DFT results

PBE+D3 predicts that orthorhombic Ag2SO4 (space group Fddd) (remark: doubtful: it includes the strain energy of another functional's geometry) has a formation energy of -0.83 eV/atom. When it is measured, the formation enthalpy is -716 kJ/mol (298.15 K, evaluated thermochemical table).
vdW-DF-C09 predicts that ordered Ti0.5Zr0.5N (space group P4/mmm) (remark: doubtful: it includes the strain energy of another functional's geometry) has a formation energy of -2.17 eV/atom.
PBEsol gives WTi3Ge3Si5 (space group P2) (remark: doubtful: it includes the strain energy of another functional's geometry) a formation energy of -0.50 eV/atom.
WC gives BiSn2Cu7Ag2 (space group P3m1) a formation energy of 0.15 eV/atom.